Measurements on MgSe (zinc blende, F-43m) find a band gap of 4.05 eV (300 K). With HSE06@PBE, we obtain for B1 MgSe a computed band-gap energy of 2.7 eV. Calculations on ordered Mg0.2Zn0.8Te in R3m, rhombohedral with PBE+D3 yield a computed direct band gap of 1.373 eV. Experimentally, HfO2 (Fm-3m) at ambient pressure has a volume of 11.15 Å³/atom (diffraction). Calculations on cubic HfO2 in Fm-3m (at 6 GPa) with r²SCAN yield an average volume per atom of 11 Å^3/atom. Calculations on WRu3N4 in P-3m1 with r²SCAN yield an average DOS within approximately ±0.2 eV of the Fermi level of 0.930 states/eV per atom. In the lab, unstrained TiO2 (anatase, I41/amd) shows an electron mass of 1 m_e (smallest effective mass, slightly oxygen-deficient). With GFN1-xTB (tight binding), we obtain for anatase TiO2 in I41/amd (-3% biaxial strain in the (110) plane) (remark: doubtful) a me* of 1.00 m0. Calculations on half-Heusler HfNiSn in F-43m (-1.5% uniaxial strain along [111]) with PBE (remark: doubtful: the gap is so narrow that the bands may be inverted) yield a directionally averaged hole effective mass (harmonic mean) of 0.539 m0. With PBEsol, we obtain for Hf1 O8 Ti2 V1 in Pmmm, orthorhombic (-2% uniaxial strain along [001]) an average volume per atom of 11 Å^3/atom. With PBE, we obtain for Fe3 La4 Sn8 in Pmm2, orthorhombic a unit-cell edge length a of 4.668 Å, a lattice parameter b of 4.700 Å and a lattice parameter c of 17.52 Å. Calculations on Mg1 N4 Si2 Zn1 in P2_1, monoclinic (-1.5% uniaxial strain along [001]) with PBE yield a computed direct band gap of 3.866 eV. With PBE, we obtain for vacancy-ordered double perovskite Cs2SnCl6 in Fm-3m, cubic (remark: doubtful) a directionally averaged hole effective mass (harmonic mean) of 2.017 m0. Calculations on cubic perovskite PbVO3 with PBE yield a unit-cell edge length a of 3.907 Å, a crystal density of 8.523 g/cm³ and an average nearest-neighbor distance of 2.115 Å. Measurements on PtSi (Pnma) find a formation enthalpy of -120 kJ/mol (298.15 K). With PET-OMat-S (machine-learned potential), we obtain for PtSi in F-43m a formation energy from the elements of -0.4 eV atom⁻¹. With MACE-MPA-0 (machine-learned potential), we obtain for BaSr2Ru3O9 in P4/mmm (-3% uniaxial strain along [100]) an E_strain of 5.058 meV/atom and an applied uniaxial stress (σ > 0 for tension) of -4.205 GPa. With GLLB-SC, we obtain for an isolated sheet of Pd1 Pt1 S2 Se2 a directionally averaged hole effective mass (harmonic mean) of 0.986 m0. Calculations on ordered GeS1.5Se0.5 in Imm2, orthorhombic with PBEsol yield a computed band-gap energy of 0.0 eV. As measured, unstrained WSe2 (P63/mmc) has a highest zone-centre phonon of 310 cm⁻¹ (resonant Raman scattering). With GFN1-xTB (tight binding), we obtain for 2H-WSe2 (-3.6% uniaxial strain along [0001], other dimensions held) (remark: without LO-TO splitting) a maximum zone-center phonon frequency (no LO-TO splitting) of 315 cm⁻¹. Calculations on B1 N2 Sb1 in R3, rhombohedral (on the lattice of AlBN2) with PBE+D3(BJ) yield an average nearest-neighbor distance of 1.588 Å and a mean bond length between the Sb site and its 3 nearest neighbours of 2.005 Å. Experimentally, Cs3Sb (Fm-3m) has a band gap of 1.6 eV (DO3). Calculations on cubic Cs3Sb with PBEsol+D3(BJ) yield a computed band-gap energy of 0.9 eV. With SevenNet-0 (machine-learned potential), we obtain for Cl1 F2 N1 Ti2 in Pmmm, orthorhombic (remark: without LO-TO splitting) a maximum zone-center phonon frequency (no LO-TO splitting) of 506 cm⁻¹. With r²SCAN, we obtain for Hf2 Mo1 N3 in P-3m1, trigonal (on the lattice of Hf2ZrN3) an average DOS within approximately ±0.2 eV of the Fermi level of 0.465 states/eV per atom. Calculations on ordered InSe0.875S0.125 in P3m1, trigonal with r2SCAN+D3(BJ) yield a computed direct band gap of 0.684 eV. Calculations on an isolated sheet of Cr1 Nb1 Te4 (+2% biaxial strain in its plane) with PBE yield an average DOS within approximately ±0.2 eV of the Fermi level of 0.432 states/eV per atom, a near-EF spin polarization of -13.33 %, a maximum local spin moment of 2.740 Bohr magnetons, an E_strain of 5.109 meV/atom and an avg. in-plane σ2D (tension > 0) of 1.054 N/m. Calculations on C1 Hf1 N1 W1 in R3m, rhombohedral with PET-OMat-S (machine-learned potential) yield an elastic constant C44 of 180.0 GPa, a Poisson's ratio (Hill) of 0.278, a longitudinal sound velocity vl (polycrystalline) of 5.878 km s⁻¹, a vt (polycrystal) of 3.260 km s⁻¹ and a Debye temperature from elastic constants of 483.1 K. With PBE, we obtain for Co6 Mn6 Y1 in C2/m, monoclinic a total magnetic moment per atom of 0.0 Bohr magnetons per atom. Measurements on In0.5Ga1.5O3 (alloy, monoclinic beta-Ga2O3 type (dominant), C2/m) find a band gap of 4.55 eV (film). Calculations on ordered In0.5Ga1.5O3 in R3, rhombohedral (+1.2% uniaxial strain along [0001]) with PBE yield a computed band-gap energy of 1.8 eV. In experiments on Cs2O (R-3m), the volume is 33.10 Å³/atom (diffraction). Calculations on anti-CdCl2-type Cs2O in R-3m, rhombohedral with PBE+D3 yield an average volume per atom of 35 Å^3/atom. With vdW-DF-cx, we obtain for ordered Hf0.5Zr0.5N in P-6m2, hexagonal an average DOS within approximately ±0.2 eV of the Fermi level of 0.263 states/eV per atom and a Fermi-surface average of vF of 6.317 10⁵ m/s. In experiments on unstrained N1 W1 (P-6m2), the volume is 10.23 Å³/atom (diffraction). Calculations on N1 W1 in P6_3/mmc, hexagonal (-1.5% biaxial strain in the (0001) plane) with PBE yield an average volume per atom of 10 Å^3/atom. With optB86b-vdW, we obtain for Ni1 Pd1 Zn2 in Pmmm, orthorhombic (+2.4% shear strain between [100] and [001]) an average DOS within approximately ±0.2 eV of the Fermi level of 0.275 states/eV per atom, a Fermi-surface average of vF of 8.040 10⁵ m/s, an E_strain of 1.149 meV/atom and a shearing stress (τ) of 1.269 GPa. Calculations on SnPtS4 in P2/m with PBE (remark: doubtful: it includes the strain energy of another functional's geometry) yield a formation energy from the elements of -0.4 eV atom⁻¹. With PBEsol, we obtain for Hf1 Se4 V1 in Cmmm, orthorhombic (+3% uniaxial strain along [100], other dimensions held) an average nearest-neighbor distance of 2.513 Å, a shortest bond length from Hf to its first coordination sphere of 2.580 Å and a maximum distance from Hf to its first-shell neighbors of 2.764 Å. Calculations on La1 Lu1 O6 Y2 in Cm, monoclinic (+0.75% biaxial strain in the (100) plane) with PBE yield an E_strain of 1.189 meV/atom and a half-trace of the in-plane stress tensor (compression negative) of 1.885 GPa.